Calculated properties

Cs2UBr6 in Fm-3m, (111) surface, 19.1 Å film
functional: PBEsol+SOC
largest on-site spin moment: 1.644 Bohr magnetons
maximum absolute m_orb over all atomic sites: 3.055 Bohr magnetons

VMoTaO6 in #113, (100) surface, film thickness 7.1 Å
functional: DFT (r2SCAN)
remark: doubtful: differences from other cells or methods may come from unequal k-meshes, smearings or other settings
largest on-site spin moment: 1.305 Bohr magnetons

Ba2TiMnSe6, (10-10) film, about 12 Å thick
functional: hybrid DFT (HSE06)
remark: not the ground state
largest on-site spin moment: 3.504 Bohr magnetons

La2NiZnO6 in #12, neutral vacancy on the lanthanum sublattice (VLa), simulation box of 40 atoms
functional: DFT-LDA
largest on-site spin moment: 0.290 Bohr magnetons

wurtzite ZnTe in #186, iron on the zinc site (FeZn), 25% Fe doping
functional: hybrid DFT (HSE06)
largest on-site spin moment: 3.508 Bohr magnetons

MoO2 in #225
functional: r²SCAN+SOC
largest on-site spin moment: 1.811 Bohr magnetons
maximum absolute m_orb over all atomic sites: 0.060 Bohr magnetons

hexagonal La2O3, bromine on the oxygen site (BrO) (4-fold site), 1 out of 27
functional: TASK
largest on-site spin moment: 0.062 Bohr magnetons

rock-salt NpN, (001) surface, film thickness 9.6 Å
functional: DFT (PBEsol)
remark: doubtful: differences from other cells or methods may come from unequal k-meshes, smearings or other settings
largest on-site spin moment: 2.722 Bohr magnetons

Al5P2Sb3 in R3m, neutral Sb vacancy (site 1 of 3), 70-atom cell
functional: DD-PBE0
remark: doubtful: the k-mesh, or the interpolation on it, may be too coarse
largest on-site spin moment: 0.049 Bohr magnetons

CoO in P63mc, (10-10) surface, 7.0 Å film
functional: DFT (PBEsol)
remark: not the ground state
largest on-site spin moment: 2.100 Bohr magnetons

double perovskite MgLa2RhO6, (010) surface, film thickness 11.2 Å
functional: DFT (r2SCAN)
largest on-site spin moment: 0.549 Bohr magnetons
electronic density of states near the Fermi level (within about 0.2 eV): 0.215 states/eV per atom
spin polarization ratio near the Fermi energy: -91.07 %

NiWO4 in P21/c
functional: DFT (r2SCAN)
largest on-site spin moment: 1.652 Bohr magnetons
lab value: NiWO4 (P2/c): ordered moment 2.25 μB (single crystal, for Ni, single-crystal neutron diffraction)

Cu2FeSiSe4 in #42
functional: vdW-DF-cx
largest on-site spin moment: 3.222 Bohr magnetons

MnSn4Te5 in #79, (110) surface, film thickness 20.7 Å
functional: DFT (PBEsol)
remark: not the ground state
largest on-site spin moment: 4.322 Bohr magnetons

Cu2RuBr6 in #148
functional: hybrid DFT (HSE06)
largest on-site spin moment: 0.833 Bohr magnetons

Mn2GeO4 in #55, (010) surface, film thickness 13.9 Å
functional: r²SCAN+rVV10
remark: not the ground state; doubtful: the result may have an error that comes from the set-up or the analysis
largest on-site spin moment: 4.329 Bohr magnetons

SrMoF6 in #225, (110) surface, film thickness 9.2 Å
functional: DFT (r2SCAN)
largest on-site spin moment: 1.535 Bohr magnetons

Sn2NiF6 in P-3, sheet, 2 layers
functional: TASK
largest on-site spin moment: 1.780 Bohr magnetons

TiMnO4 in #119
functional: AM05
largest on-site spin moment: 2.688 Bohr magnetons

Mg2MnO3 in Immm
functional: DFT (PBEsol)
remark: doubtful: it relaxed to a cell whose proportions differ from the given one's by over 8%
largest on-site spin moment: 4.152 Bohr magnetons

TiCr3Te8 in R-3m, sheet, 1 layer
functional: hybrid DFT (HSE06)
largest on-site spin moment: 3.220 Bohr magnetons

Fr2NaFeCl6 in #225, (110) surface, film thickness 7.3 Å
functional: hybrid DFT (HSE06)
remark: doubtful: the result may have an error that comes from the set-up or the analysis
largest on-site spin moment: 4.147 Bohr magnetons

Rb2FeI4 in #4
functional: AK13
largest on-site spin moment: 3.532 Bohr magnetons

MgMn2P2O8F2 in #1
functional: DFT (PBEsol)
largest on-site spin moment: 3.353 Bohr magnetons